Simulation summary

We ran PBE0 on the neutral H_i defect in rutile MnF2 [P4_2/mnm] (supercell of 24 atoms) (remark: doubtful: the cell's symmetry or starting geometry may have kept it from a lower structure) and found that its calculated largest gap near E_F is 4.119 eV, its calculated HOMO-LUMO energy gap ΔE_HL is 0.000 eV and its net magnetic moment of the simulation cell (spin only) is 0.250 μ_B. In the lab, undoped MnF2 (rutile, P42/mnm) shows a band gap of 9.0 eV. When Mo4SeTe7 [P3m1] is calculated with DFT-HSE06, the calculated largest gap near E_F is 0.817 eV and the calculated HOMO-LUMO energy gap ΔE_HL is 0.817 eV. We ran HSE06@PBE on the neutral Cd_i defect in CdZn2O3 [Cmc2_1] (supercell of 24 atoms) and found that its calculated largest gap near E_F is 0.908 eV and its calculated HOMO-LUMO energy gap ΔE_HL is 0.908 eV. We ran DFT-PBE on the Se_P defect (next to 3 Al and 1 In) in InAl2P2As [P3m1] (doped with 25% selenium) and found that its calculated largest gap near E_F is 0.670 eV and its calculated HOMO-LUMO energy gap ΔE_HL is 0.000 eV. When Cs2MnNiI6 [P-3m1] is calculated with B3LYP (remark: doubtful), the calculated largest gap near E_F is 2.582 eV. When the neutral F_i defect in tetragonal GeO2 (supercell of 24 atoms) is calculated with HSE06@PBE, the calculated largest gap near E_F is 3.073 eV, the calculated HOMO-LUMO energy gap ΔE_HL is 3.073 eV, the net magnetic moment of the simulation cell (spin only) is 1 μ_B and the maximum local spin moment is 0.399 μ_B. Experiment gives undoped GeO2 (rutile, P42/mnm) a band gap of 4.68 eV (10 K, optical absorption). We ran DFT-r2SCAN on the Bi_Ti defect in Mg2TiGeO6 [R3] (1 in every 4 substituted) and found that its calculated largest gap near E_F is 1.625 eV and its calculated HOMO-LUMO energy gap ΔE_HL is 0.557 eV. When the neutral O_i defect in LaY3O6 [P3m1] (supercell of 30 atoms) is calculated with B3LYP+D3(BJ), the calculated largest gap near E_F is 5.785 eV and the calculated HOMO-LUMO energy gap ΔE_HL is 5.785 eV. We ran HSE06@PBE on a neutral O interstitial in LaAlO3 [I4/mcm] (40-atom cell) and found that its calculated largest gap near E_F is 5.721 eV and its calculated HOMO-LUMO energy gap ΔE_HL is 5.721 eV. When undoped LaAlO3 (perovskite, R-3c) is measured, the band gap is 5.6 eV. When the neutral Se_S defect (site 3 of 4) in a sheet of HfSn2S4Se2 (supercell of 27 atoms) is calculated with GLLB-SC, the calculated largest gap near E_F is 1.465 eV and the calculated HOMO-LUMO energy gap ΔE_HL is 1.465 eV. When pseudocubic CdIn2Se4 is calculated with DFT-r2SCAN, the calculated largest gap near E_F is 1.252 eV and the calculated HOMO-LUMO energy gap ΔE_HL is 1.252 eV. When CdIn2Se4 (P-42m) is measured, the band gap is 1.55 eV (α, indirect, photoconductivity). When normal spinel Mg2TiO4 [Fd-3m] is calculated with HSEsol, the calculated largest gap near E_F is 6.162 eV and the calculated HOMO-LUMO energy gap ΔE_HL is 6.162 eV.